{"formula": "Ni2CdNaF7", "sg": "No. 74", "xc": "PBE+U", "formation energy [eV/atom]": -2.52}
{"formula": "Al7Co", "sg": "No. 10", "case": "biaxially strained by -1.5% in the (001) plane", "xc": "DFT-PBEsol", "lattice constant a [Å]": 4.648, "lattice constant b [Å]": 2.765, "lattice constant c [Å]": 9.097, "density [g/cm³]": 3.520, "mean distance to the nearest neighbour [Å]": 2.630, "shortest distance from Al to its first shell of neighbours [Å]": 2.557}
{"formula": "nickel", "sg": "No. 194", "case": "NM calculation", "xc": "DFT-PBEsol", "density of states at the Fermi level [states/eV per atom]": 3.789, "mean Fermi velocity [10⁵ m/s]": 1.255, "energy relative to the ferromagnetic start [meV per Ni atom]": 61.98}
{"formula": "Pb3SnSe4", "sg": "No. 221", "xc": "DFT-r2SCAN", "formation energy [eV/atom]": -0.60}
{"formula": "NiYSb", "sg": "No. 216", "xc": "DFT-PBE", "remark": "doubtful: the gap is so narrow that the bands may be inverted", "mean electron effective mass [m_e]": 0.74}
{"formula": "B2AlP2As", "sg": "P3m1", "case": "+1.2% uniaxial strain along [0001]", "xc": "PET-MAD-S 1.6 (machine-learned potential)", "volume [Å³/atom]": 15.2}
{"formula": "CdY4As4S", "sg": "No. 160", "case": "uniaxially strained by +2% along [0001]", "xc": "DFT-PBE", "volume [Å³/atom]": 32.7}
{"formula": "SnPtMgLi", "sg": "No. 216", "xc": "DFT-r2SCAN", "lowest optical phonon at the zone centre (negative if imaginary) [cm⁻¹]": 116.0}
{"formula": "plumbous fluoride", "sg": "No. 136", "xc": "PET-MAD-S 1.6 (machine-learned potential)", "volume [Å³/atom]": 20.6, "experiment": "PbF2 (Fm-3m): volume 17.46 Å³/atom (diffraction)"}
{"formula": "TiAl2PbO6", "sg": "No. 155", "case": "under an applied pressure of 6 GPa", "xc": "DFT (LDA)", "hole mass (harmonic mean over directions) [m_e]": 1.388}
{"formula": "boron nitride", "case": "2D slab, uniaxially strained by -2.4% along a shortest lattice vector", "xc": "HSEsol", "calculated smallest direct gap [eV]": 6.135}
{"formula": "bismuth(I) bromide", "sg": "No. 12", "xc": "rVV10", "volume [Å³/atom]": 35.5}